Simulation summary

r²SCAN+D3(BJ) run on Bi₂Te₃ (bismuth telluride) (Pnma, No. 62) finished: volume = 35.1 Å³/atom; vs measured: Bi2Te3 (R-3m): volume 33.95 Å³/atom (diffraction)
r2SCAN meta-GGA run on AsBa₂HgP (Cmc2₁, No. 36) finished: volume = 31.8 Å³/atom
DFT (PBEsol) run on ErMn2Si2 (I4/mmm) finished: volume = 15.0 Å³/atom
DFT (PBEsol) run on Ba2Ag2S2Se (C2/m) finished: volume = 27.2 Å³/atom
PET-OMAD-S (machine-learned potential) run on AgAuPt₃ (Cm, No. 8) finished: volume = 15.6 Å³/atom
DFT (PBEsol) run on B₄MoNb₂Zr (C2/m, No. 12) finished: volume = 12.2 Å³/atom
PET-OMat-S (machine-learned potential) run on Ca₂Ni (Pnma, No. 62) finished: volume = 28.6 Å³/atom
PET-OMat-S (machine-learned potential) run on Ni₂Se₃ (R3̄c, No. 167) finished: volume = 17.4 Å³/atom